Calculated properties

Crystal	Space group	System	Method	Remark	Result	measured
Sc$_{2}$Te$_{3}$ (scandium(III) telluride)	C2/m, monoclinic	-	PET-MAD-S 1.6 (machine-learned potential)	-	lowest optical phonon frequency at Γ (imaginary shown as negative) 68.20 cm⁻¹	-
Mg$_{3}$Ta$_{6}$O$_{11}$	P$\bar{3}$m1, trigonal	point defect P$_\text{O}$ (next to 4 Ta), 1 in 22	SevenNet-l3i5 (machine-learned potential)	-	energy of substitution 4.71 eV	-
Hf$_{3}$Zn$_{2}$In(110) slab	P4/mmm, tetragonal	8.5 Å film	PET-OMat-S (machine-learned potential)	-	specific surface energy 1.45 J m⁻²	-
SrNi2In2	C2/m	(001) surface, 9.6 Å film	HISS	-	workfunction 3.99 eV	-
Nb$_{4}$Ru$_{5}$Zn(110) slab	P4/mmm, tetragonal	4.4 Å film	GGA-PBEsol	-	specific surface energy 2.21 J m⁻²	-
Pb$_{2}$CdS$_{2}$Se	I4/mmm, tetragonal	-	LDA	-	formation enthalpy -0.55 eV atom⁻¹	-
In2Ga4N5As	P3	neutral In vacancy (4-fold site), 36-atom cell	GGA-PBEsol	-	net spin magnetisation per cell 2.946 Bohr magnetons; largest single-site spin moment (m$_{max}$) 0.403 Bohr magnetons	-
Ti3Ni4	R-3	Pb substituting for Ti, 1 in 12	r²SCAN	doubtful: the cells may differ in a second way, such as a distortion that only some of them made, so their differences needn't come from the stated change	cell parameter along the c axis 4.986 Å; mean dopant–neighbour distance over the 10 closest atoms 2.802 Å; relative change in volume per atom 2.055 %	-
ScTiCu4Al2	I41/amd	(110) surface, 8.6 Å film	GGA-PBEsol	-	workfunction 4.21 eV	-
rutile-type ruthenium dioxide(100) slab	-	8.9 Å film	PET-OMAD-S (machine-learned potential)	-	specific surface energy 1.71 J m⁻²	-
Ba$_{3}$Pd$_{4}$Zn$_{4}$(001) slab	I$\bar{4}$3m, cubic	7.9 Å film	HSE	-	calculated energy gap 0.00 eV	-
CaCuIn2	Cmcm	(010) surface, 5.3 Å film	MACE-MPA-0 (machine-learned potential)	-	specific surface energy 0.63 J m⁻²	-
Ti$_{2}$Mo$_{2}$Ru	I4/mmm, tetragonal	-	GGA-PBEsol	-	formation enthalpy -0.43 eV atom⁻¹	-
Ba2Pt2In	C2/c	-	MACE-MPA-0 (machine-learned potential)	-	formation enthalpy -0.72 eV atom⁻¹	-
ScAgTe$_{2}$(10$\bar{1}$0) slab	P$\bar{3}$m1, trigonal	10.8 Å film	SOGGA	doubtful: it includes the strain energy of another functional's geometry	specific surface energy 0.54 J m⁻²	-
KTaN2	I-42d	neutral Ta vacancy, 32-atom cell, from the pure elements	HSE	doubtful: it includes the strain energy of another functional's geometry	defect formation energy 14.61 eV	-
Mg$_{2}$Sc$_{2}$Pd	I4/mmm, tetragonal	-	r2SCAN-L	-	density of states within about 0.2 eV of the Fermi energy 0.621 states/eV per atom	-
TiIrAl2	-	(100) film, about 8 Å thick	HSE	-	density of states within about 0.2 eV of the Fermi energy 0.313 states/eV per atom	-
ErCo2Si2	I4/mmm	-	GGA-PBEsol	-	cell parameter a 3.808 Å; cell parameter along the c axis 9.717 Å	a = 3.874, c = 9.704 Å (295 K, diffraction)
kesterite-type Cu$_{2}$ZnGeTe$_{4}$	-	point defect Zr$_\text{Zn}$, 1 in 4	PBEsol0	doubtful: the moment doesn't fit the electron count, so bands are partly filled on this k-mesh	calculated largest E$_{g}$ near the Fermi energy 0.594 eV; calculated HOMO-LUMO gap 0.000 eV; net spin magnetisation per cell 0.750 Bohr magnetons; largest single-site spin moment (m$_{max}$) 0.436 Bohr magnetons	-
Ga4Al2PBi4Sb	P1	-	r²SCAN	-	formation enthalpy -0.08 eV atom⁻¹	-
RbHgF$_{2}$Br(110) slab	P2$_{1}$/m, monoclinic	15.6 Å film	PET-MAD-S 1.6 (machine-learned potential)	-	specific surface energy 0.15 J m⁻²	-
Y$_{3}$CTe	Cmcm, orthorhombic	-	AM05	-	density of states within about 0.4 eV of the Fermi energy 0.781 states/eV per atom	-
Pt$_{3}$TeS$_{4}$Se	-	point defect Vac$_\text{S}^{×}$ (site 2 of 2) in a sheet, 36-atom cell	r²SCAN	doubtful	ionisation energy 5.32 eV	-